{"formula": "defect chalcopyrite zinc selenogallate", "xc": "r2SCAN+D4", "cell volume per atom [Å³/atom]": 23.8}
{"formula": "Nb", "sg": "Im-3m", "xc": "r2SCAN", "cell volume per atom [Å³/atom]": 18.0, "observed": "volume 18.07 Å³/atom (diffraction)"}
{"formula": "orthorhombic strontium zirconium trioxide", "sg": "Pnma", "xc": "BEEF-vdW", "cell volume per atom [Å³/atom]": 14.3, "observed": "volume 13.79 Å³/atom (diffraction)"}
{"formula": "chalcopyrite magnesium silicon diphosphide", "sg": "I4̄2d", "xc": "r2SCAN+D4", "cell volume per atom [Å³/atom]": 20.6, "observed": "volume 20.65 Å³/atom (diffraction)"}
{"formula": "Pb2MnO4", "sg": "P-421c", "xc": "vdW-DF-cx", "cell volume per atom [Å³/atom]": 14.9, "observed": "volume 14.98 Å³/atom (diffraction)"}
{"formula": "D022 VPt3", "sg": "I4/mmm", "xc": "BLYP", "cell volume per atom [Å³/atom]": 15.8, "observed": "volume 14.58 Å³/atom (diffraction)"}
{"formula": "spinel zinc cobaltite", "xc": "revPBE", "cell volume per atom [Å³/atom]": 9.9}
{"formula": "lutetium sesquioxide (Lu₂O₃)", "sg": "Ia3̄", "xc": "PBE", "cell volume per atom [Å³/atom]": 14.2, "observed": "volume 14.04 Å³/atom (diffraction)"}